DFT results

- Mo2CrB2H (space group P4/mbm): r²SCAN theoretical density 8.00 g/cm^3, energy above the convex hull of competing phases 89 meV per atom, cohesive energy per atom 5.18 eV per atom, D(E_F) 0.33 per eV per atom
- Li2HgSb (space group P4/nmm): r²SCAN cell volume per atom 20.6 Å3/atom
- Tb2MgCoO6 (space group P2_1/c): r2SCAN+U (remark: 4f moments left out) magnetic moment per atom 0.00 μ_B/atom
- NaBiO2 (space group Ibam): r²SCAN calculated bandgap energy 2.97 eV
- tolovkite (IrSbS): r2SCAN+rVV10 formation energy from the elements -0.60 eV per atom
- PbSb (space group Fm-3m): optB86b-vdW theoretical density 8.64 g/cm^3, D(E_F) 0.671 per eV per atom
- palladium chloride (space group Pmma): GGA-PBE formation energy from the elements -0.53 eV per atom [experiment: PdCl2 (phase not stated): formation enthalpy -45.4 kcal/mol (298 K)]
- sodium hexafluoroantimonate(V) (space group R-3): HSE cell volume per atom 17.7 Å3/atom [experiment: NaSbF6 (Fm-3m): volume 17.13 Å³/atom (diffraction)]